Calculated properties

DFT-r2SCAN gives MgCu2In2S5 (space group Cm) a volume of 22 Å3/atom. DFT-HSE06 predicts that NiCuHf2 (space group Amm2, #38) (on the lattice of Hf2PtNi) has a DOS within ~0.2 eV of EF of 0.688 states/eV per atom and a mean Fermi velocity ⟨vF⟩ of 2.896 10⁵ m/s. DFT-r2SCAN gives Al3AsSb2 (space group I-4m2, #119) (+1.5% uniaxial strain along [001]) a calculated band gap of 1.3 eV. PET-OMat-S+D3(BJ) (machine-learned potential) predicts that Al2Te5 (space group Cc, #9) (on the lattice of In2Te5) (remark: doubtful; without LO-TO splitting) has a highest-frequency Γ mode without LO–TO splitting of 362 cm⁻¹. DFT-r2SCAN predicts that CdZn3Be2Se2S2Te2 (space group P1, #1) has a total (electronic + ionic) dielectric constant of 10. DFT-r2SCAN predicts that Au2In2Sb (space group P-3m1) (-4.5% uniaxial strain along [11-20]) has a volume of 24 Å3/atom. G0W0+BSE predicts that NbBiO4 (space group P2/c, #13) (on the lattice of InNbO4) has a n(589 nm) with excitonic effects of 2.672. rMS-RPBEl gives IrAlO4 (space group I41md) a formation energy of -1.5 eV per atom. DFT-r2SCAN gives SnZnCu2Se3S (space group Cm, #8) (remark: doubtful: differences from other cells or methods may come from unequal k-meshes, smearings or other settings) a wavenumber of the lowest-lying optical phonon at the Brillouin zone centre (negative if imaginary) of 61.40 cm⁻¹. DFT-HSE06 predicts that SnSe2O6 (space group P2_1/c, #14) (-1.2% biaxial strain in the (100) plane) has a calculated band gap of 5.0 eV. DFT-PBEsol gives CaIr2O6 (space group P-31m) a cell parameter a of 5.238 Å, a c of 4.800 Å, a density of 7.577 g cm⁻³ and a mean nearest-neighbor separation of 1.999 Å. MACE-MPA-0 (machine-learned potential) gives K2SeO4 (space group I4/mmm) a volume of 16 Å3/atom. When K2SeO4 (Pnma) is measured, the volume is 17.19 Å³/atom (diffraction).